Simulation summary

We ran HSE06 on trigonal Bi2Mg8Te5 (space group P3m1, trigonal) and found that its computed smallest direct gap is 1.40 eV and its computed E_g^SOC is 0.81 eV.
We ran HSE06 on tetragonal MgBeTe2 (space group I-42d, tetragonal) and found that its computed smallest direct gap is 2.86 eV.
We ran r2SCAN on orthorhombic calcium molybdenum oxide (space group Pbcn, orthorhombic) and found that its computed smallest direct gap is 3.82 eV. As measured, CaMoO4 (I41/a) has a band gap of 3.87 eV (powder, optical band gap).
When orthorhombic Nd2SeS2 (space group Pnma, orthorhombic) is calculated with HSE06 (remark: 4f levels left out), the computed smallest direct gap is 1.16 eV and the computed E_g^SOC is 1.11 eV.
When rhombohedral Na2TlInSeS3 (space group R3m, rhombohedral) is calculated with HSE06, the computed smallest direct gap is 1.42 eV and the computed E_g^SOC is 0.97 eV.
We ran HSE06 on monoclinic Rb4GeO4 (space group C2/c, monoclinic) and found that its computed smallest direct gap is 4.13 eV, its computed E_g^SOC is 4.06 eV, its ρ is 4.13 g/cm^3 and its energy relative to competing phases is -58 meV per atom.
When orthorhombic Cu3MoAsSe3 (space group Cmc21, orthorhombic) is calculated with HSE06, the computed smallest direct gap is 1.55 eV and the computed E_g^SOC is 1.23 eV.
We ran HSE06 on orthorhombic NaLiCr2O7 (space group Cmcm, orthorhombic) and found that its computed smallest direct gap is 3.86 eV.
We ran HSE06 on InAl4N5 (space group Cc) and found that its computed smallest direct gap is 4.13 eV, its computed E_g^SOC is 4.13 eV, its ρ is 4.32 g/cm^3 and its energy relative to competing phases is 46 meV per atom. In the lab, Al0.8In0.2N (alloy, P63mc) shows a band gap of 4.24 eV (film, along c, 300 K, spectroscopic ellipsometry).
We ran r2SCAN on TiSn3Ge4O12 (space group P-1) and found that its computed smallest direct gap is 1.95 eV.
We ran HSE06 on triclinic B5C2N5 (space group P-1, triclinic) and found that its computed smallest direct gap is 2.16 eV.
We ran r2SCANh on monoclinic lanthanum orthotantalate and found that its computed smallest direct gap is 4.98 eV, its ρ is 7.81 g/cm^3 and its energy relative to competing phases is -56 meV per atom.